PBE gives intermetallic Ta2ZnSn in Pmmm (+1.6% (001) biaxial strain) a lattice parameter a of 2.962 Å, a lattice parameter b of 4.395 Å, a c of 5.718 Å, a volumetric mass density of 12.18 g/cm³, an average nearest-neighbour interatomic distance of 2.817 Å and a minimum first-shell coordination distance d_min of Ta of 2.774 Å.

PBEsol gives intermetallic MgHfNb2 in Pmm2 (at p = 8 GPa) a lattice parameter a of 2.864 Å, a lattice parameter b of 4.867 Å, a c of 5.160 Å, a volumetric mass density of 8.972 g/cm³, an average nearest-neighbour interatomic distance of 2.864 Å and an avg. NN distance at the Nb site (12 neighbors) of 2.942 Å.

r2SCAN predicts that the tantalum vanadium phosphide TaVP2 in C2 (-0.5% (001) biaxial strain) has a lattice parameter a of 4.583 Å, a lattice parameter b of 11.01 Å, a c of 7.245 Å, a volumetric mass density of 8.419 g/cm³, an average nearest-neighbour interatomic distance of 2.420 Å and a minimum first-shell coordination distance d_min of Ta of 2.454 Å.

PBE gives the copper zinc sulfide CuZnS2 in Pmc2_1 (-0.75% [100] uniaxial strain) a lattice parameter a of 3.699 Å, a lattice parameter b of 6.530 Å, a c of 6.276 Å, a volumetric mass density of 4.229 g/cm³, an average nearest-neighbour interatomic distance of 2.289 Å and a minimum first-shell coordination distance d_min of S of 2.272 Å.

PBE predicts that B2C5Ho5Mn2 in Cmmm has a lattice parameter a of 7.808 Å, a lattice parameter b of 14.67 Å and a c of 3.434 Å.

PBE predicts that the calcium manganese silicide CaMnSi in P4/nmm has a lattice parameter a of 3.941 Å, a c of 7.744 Å, a volumetric mass density of 3.400 g/cm³, an average nearest-neighbour interatomic distance of 2.602 Å, a minimum first-shell coordination distance d_min of Mn of 2.395 Å and a longest Mn–X distance (X = first-shell neighbor) of 2.395 Å. Experiment gives it a = 4.172, c = 7.121 Å (powder, neutron diffraction at low temperature).

PBE gives ordered Ba0.5Ca0.5TiO3 in P4mm (-1.5% (001) biaxial strain) a lattice parameter a of 3.833 Å, a c of 9.053 Å, a volumetric mass density of 4.609 g/cm³, an average nearest-neighbour interatomic distance of 2.010 Å, a minimum first-shell coordination distance d_min of Ba of 2.723 Å and a longest Ba–X distance (X = first-shell neighbor) of 2.803 Å.

r2SCAN gives ordered InGa0.5Al0.5O3 in Cm a lattice parameter a of 12.14 Å, a lattice parameter b of 3.123 Å, a c of 6.406 Å, a volumetric mass density of 6.017 g/cm³, an average nearest-neighbour interatomic distance of 1.936 Å and a lattice parameter β (conventional cell) of 106.3 °.

LDA gives NbSbSe4 in Cmmm a lattice parameter a of 9.045 Å, a lattice parameter b of 9.092 Å, a c of 3.735 Å, a volumetric mass density of 5.737 g/cm³ and an average nearest-neighbour interatomic distance of 2.571 Å.

PBE gives tellurium-I (-1% (0001) biaxial strain) a lattice parameter a of 4.471 Å, a c of 5.992 Å, a volumetric mass density of 6.128 g/cm³, an average nearest-neighbour interatomic distance of 2.898 Å, a minimum first-shell coordination distance d_min of Te of 2.898 Å and a longest Te–X distance (X = first-shell neighbor) of 2.898 Å. When unstrained Te (A8, P3121) is measured, a = 4.45, c = 5.88 Å. When unstrained Te (hexagonal (trigonal symmetry), P3121) is measured, the density is 6.24 g/cm³ (298 K).

r2SCAN gives potassium cobalt fluoride in P4/mmm (at p = 3 GPa) (remark: doubtful: the run may have ended in a false, metastable or unconverged electronic or spin state) a lattice parameter a of 3.978 Å and a c of 4.017 Å.

PBEsol predicts that cubic dititanium carbide has a lattice parameter a of 8.550 Å, a volumetric mass density of 4.580 g/cm³, an average nearest-neighbour interatomic distance of 2.089 Å, a minimum first-shell coordination distance d_min of Ti of 2.089 Å and a longest Ti–X distance (X = first-shell neighbor) of 2.089 Å. Measurements on it find a = 8.6 Å (ordered carbon vacancies, 33 at.% C).